Calculated properties

1. Pt2Zn in P2/m: r²SCAN volumetric mass density 17.28 g cm⁻³, ΔE vs. competing phases 30 meV/atom, crystal binding energy relative to isolated atoms 4.70 eV atom⁻¹, N(E_F) 0.56 per eV per atom
2. BCu15Sb4Te20 in I-4: r²SCAN volume per atom 27 Å³ per atom
3. LiCa3YO5 in C2: HSE calculated minimum direct energy gap 5.50 eV
4. NiRhTa6(211) surface in Pm-3, no spin: r²SCAN electron work function 4.0 eV
5. AgCuZnSnSe4 in I-4: HSE calculated band gap 0.8 eV [experiment: AgCuZnSnSe4 (alloy, I-4): band gap = 1.12 eV (film)]
6. CdPb3S4 in C2/m: r²SCAN+rVV10 bulk modulus B_0 62 GPa
7. InNa3Te2 in Pn-3m: r²SCAN+rVV10 formation energy from the elements -0.8 eV atom⁻¹
8. Ca2Cl3FILi(001) surface in P-1: r²SCAN+rVV10 surface formation energy 0.1 J/m²
9. Ba2In2O5 in Pbam: HSE calculated band gap 2.2 eV [experiment: Ba2In2O5 (Ima2): optical gap = 2.94 eV (at an unstated temperature, by diffuse reflectance spectroscopy, on a polycrystal)]
10. Cd9Se2Te7 in F-43m: r²SCAN+rVV10 volumetric mass density 5.75 g cm⁻³, ΔE vs. competing phases 53 meV/atom, crystal binding energy relative to isolated atoms 2.45 eV atom⁻¹
11. O8Ti3Zn2 in P-1: r²SCAN formation energy from the elements -2.8 eV atom⁻¹
12. Ca7K2 in Cmcm: r²SCAN+rVV10 formation energy from the elements 0.0 eV atom⁻¹
13. Bi3Br4V2 in P-1: r²SCAN+rVV10 volumetric mass density 6.07 g cm⁻³, ΔE vs. competing phases 55 meV/atom, crystal binding energy relative to isolated atoms 3.40 eV atom⁻¹
14. Ba4Nd2Cu5TaO14 in P4/mbm: r²SCAN formation energy from the elements -2.4 eV atom⁻¹
15. Ca9CdO10 in C2/m: G0W0 with the Bethe-Salpeter equation (from r²SCAN) calculated E_g^opt (G0W0+BSE) 4.74 eV, calculated excitonic binding energy entering the optical bandgap 0.75 eV
16. Sc2ZrNi2 in C2/m: r²SCAN volume per atom 18 Å³ per atom